TaSiTe [P4/nmm], sheet, 1 layer; rVV10; work function φ: 4.32 eV
Ba4Cu8Te3Se5 [Pm]; HSE06 (remark: doubtful: it includes the strain energy of another functional's geometry); energy of mixing ΔE_mix (reference states: BaCu2Te2 and BaCu2Se2, both in space group Pnma): 20.31 meV per atom
K2LiScCl6 [I4/m]; HISS (remark: doubtful); effective mass of electrons: 2.82 m_e
Pt5Al [P-62m], (10-10) surface plane, 12.4 Å film; GGA-PBEsol; surface energy per unit area: 2.22 J/m2
Sr5CaSe6 [P-62m]; MACE-MPA-0 (machine-learned potential); Hill shear modulus: 24.33 GPa; Young's modulus (Voigt–Reuss–Hill average): 60.65 GPa; largest normal-mode wavenumber at the simulation cell's Brillouin-zone center: 192.8 cm-1; energy of mixing ΔE_mix (reference states: CaSe and SrSe, both in space group P63/mmc): 5.245 meV per atom; νH: 0.246; polycrystalline longitudinal sound velocity: 4.105 km/s
Pb2HgO2Cl2 [C2/m], (010) surface, 9.7 Å film; GGA-PBEsol; calculated band gap Eg: 2.46 eV
PdNi2Ge4 [R-3m], neutral Ge vacancy (V_Ge) (6-fold site), 28-atom cell; r²SCAN; mean density of states in a window of roughly ±0.4 eV centred on EF: 0.359 states/eV per atom
YSc2InN4 [P2/m]; BLYP (remark: doubtful: it includes the strain energy of another functional's geometry); heat of formation: -1.23 eV per atom
Zr3PdNiCuAl3 [P-6]; rMS-RPBEl; mean density of states in a window of roughly ±0.4 eV centred on EF: 0.622 states/eV per atom
Pd5Au2Zn2 [C2/m], (100) surface, 11.2 Å film; r2SCAN+SOC; work function φ: 4.79 eV
RuNi2Pt2Pd [I-4m2]; r²SCAN; total magnetic moment per atom: 0.39 μ_B/atom
Ti3SiN2 [P63/mmc], Al incorporated on the Si sublattice (Al_Si), 1 in 8; r2SCAN+D3(BJ)-ATM; mean density of states in a window of roughly ±0.4 eV centred on EF: 0.352 states/eV per atom
AgInSe2O8 [C2/m]; HSE06 (remark: doubtful); hole conductivity effective mass (directional harmonic mean): 3.498 m_e
ordered AlP0.5As0.5 [Pca21], (100) surface plane, 6.8 Å film; LDA; calculated smallest valence-to-conduction band gap at the same k-point: 1.978 eV
TaMo3S4Se4, Te incorporated on the S sublattice (Te_S) (site 2 of 4) in a sheet, 1 in 12; vdW-DF-C09; mean density of states in a window of roughly ±0.4 eV centred on EF: 0.358 states/eV per atom
MgPd8 [I4/mmm], (100) surface plane, 4.1 Å film; GGA-PBEsol; surface energy per unit area: 2.03 J/m2
CaO; LDA; polycrystalline longitudinal sound velocity: 8.339 km/s; transverse acoustic velocity vT in polycrystalline form: 4.981 km/s; elastic-constant Debye temperature TD: 697.1 K; vs experiment: longitudinal speed of sound = 8.155 km/s (rock salt, 298 K, Hill average of single-crystal constants, ultrasonic pulse), transverse speed of sound = 4.92 km/s (298 K), Debye temperature = 680 K
Al2BPAs2 [P3m1]; HSE06; effective mass of electrons: 0.20 m_e
GaSe [C2/m], sheet, 1 layer; HSE06+D3(BJ); E_vac − E_VBM: 6.02 eV; vs experiment: GaSe (P-6m2): ionisation energy = 5.4 eV (ultraviolet photoemission in ultrahigh vacuum)
Be3ZnS2Se2 [Cmm2], neutral Zn interstitial, 32-atom cell; GW (G0W0@HSE06); calculated max. energy gap near EF: 2.364 eV; calculated ε(lowest unoccupied) − ε(highest occupied): 2.364 eV
GaAl6P6As [R3m], neutral Al vacancy (V_Al) (site 3 of 6), 42-atom cell; LDA (remark: doubtful: the moment doesn't fit the electron count, so bands are partly filled on this k-mesh); net spin magnetic moment per cell: 1.125 μB; highest spin moment of any atom: 0.159 μB
YAl [Pm-3m], Ta substituting for Y, 1 in 16; HSE06 (remark: doubtful: it includes the strain energy of another functional's geometry); substitution energy E_sub: 2.33 eV
MoTlOI4 [C2], sheet, 1 layer; LDA (remark: not the ground state); work function φ: 5.40 eV
Sn3Ge4S3Te4 [Cm]; r2SCAN+rVV10; heat of formation: -0.21 eV per atom
Ga2Al2Sb3P [Pm]; GGA-PBEsol; average distance from Sb to its 4 nearest neighbors: 2.641 Å; average distance from P to its 4 nearest neighbors: 2.428 Å
Pd7Ge [Fm-3m], Ga substituting for Ge, 1 in 4; r²SCAN; a-axis lattice constant: 7.807 Å; average distance from the dopant site to its 12 nearest neighbors: 2.758 Å; relative change in volume per atom: -0.116 %
Cu7Zn2 [P-62m], (10-10) surface plane, 12.0 Å film; GAM; mean density of states in a window of roughly ±0.2 eV centred on EF: 0.347 states/eV per atom
TiCuSn4 [P4/mcc], W incorporated on the Ti sublattice (W_Ti), 1 in 4; HSE06 (remark: doubtful: it includes the strain energy of another functional's geometry); substitution energy E_sub: 0.83 eV
Mg2Cd5HgS8 [Fmm2]; PBEsol+D3; effective mass of electrons: 0.15 m_e
Rh2InP [Pmmn]; GGA-PBEsol; heat of formation: -0.68 eV per atom
Nb8W2Mo [C2/m], (110) surface plane, 8.5 Å film; MS0; calculated band gap Eg: 0.00 eV
CsLiMgS2 [I-4m2], (100) surface, 8.3 Å film; r2SCAN+D4; conduction band minimum below the vacuum level: 1.67 eV